| Formula | Symmetry | System | Method | Remark | Average volume per atom [A^3/atom] | experiment |
|---|---|---|---|---|---|---|
| AlB₂As₃ | No. 164 | pressurized to 1.5 GPa | DFT (LDA) | - | 15.4 | - |
| hexagonal lanthana | - | - | PET-MAD-S 1.6 (machine-learned potential) | - | 16.3 | La2O3 (Ia-3): volume = 18.62 Å³/atom (diffraction) |
| NiCoSi₂ | No. 4 | - | DFT-PBEsol | - | 10.8 | - |
| β-gallium(II) sulfide | No. 194 | biaxially strained by -0.75% in the (0001) plane | DFT (LDA) | - | 20.4 | unstrained GaS (P63/mmc): volume = 21.57 Å³/atom (diffraction) |
| CdHgSeTe | P3m1 | - | revPBE+D3(BJ) | - | 31.5 | - |
| rhombohedral molybdenum disulphide | - | pressurized to 1 GPa | PBE+D3(BJ) | - | 16.8 | MoS2 (R3m) at ambient pressure: volume = 17.68 Å³/atom (diffraction) |
| Zr₂FeLiO₆ | No. 38 | - | DFT-PBEsol | not the ground state | 13.8 | - |
| Al₃GaAs₃Sb | No. 160 | - | DFT-PBEsol | - | 24.4 | - |
| Pb₂SnS₃ | No. 139 | uniaxial strain ε = -0.75% along [001] | AM05+SOC | - | 24.9 | - |
| AlIn₂NSb₂ | No. 119 | - | DFT-PBEsol | - | 25.4 | - |
| CoCu | P-6m2 | - | DFT-PBEsol | - | 10.9 | - |
| SnSiO₄ | No. 3 | pressurized to 6 GPa | DFT-PBE | - | 11.4 | - |
| VCl2 | C2/m | - | DFT (LDA) | - | 18.4 | - |
| scheelite-type yttrium chromate(V) | - | biaxially strained by +1% in the (001) plane | PET-OMat-S (machine-learned potential) | - | 12.2 | unstrained YCrO4 (I41/amd): volume = 13.17 Å³/atom (diffraction) |
| scandium(III) chloride | No. 148 | biaxially strained by +1.5% in the (0001) plane | PET-OMat-S+D3(BJ) (machine-learned potential) | - | 26.4 | unstrained ScCl3 (R-3): volume = 26.11 Å³/atom (293 K, diffraction) |
| Li2NbBiO6 | R3 | -2% biaxial strain in the (0001) plane | SevenNet-0 (machine-learned potential) | - | 12.0 | - |
| NaAuC2N2 | R-3 | - | SevenNet-l3i5 (machine-learned potential) | - | 18.3 | - |
| Nb₂CN | No. 44 | biaxially strained by +1% in the (001) plane | DFT-PBE | - | 11.4 | - |
| In3Te2S | P-3m1 | - | SevenNet-l3i5 (machine-learned potential) | - | 28.0 | - |
| Al₂InP₃ | No. 25 | - | DFT-r2SCAN | - | 22.1 | - |
| beta-cobalt | - | - | DFT-r2SCAN | - | 10.8 | volume = 11.13 Å³/atom (291 K, diffraction) |
| ScInAlN3 | Imm2 | - | DFT-PBEsol | - | 10.8 | - |
| Ru7Rh2Pt5 | P3m1 | - | MACE-MPA-0 (machine-learned potential) | - | 14.5 | - |
| AlSc₂N₃ | No. 71 | biaxially strained by -1.5% in the (001) plane | DFT (LDA) | - | 9.8 | - |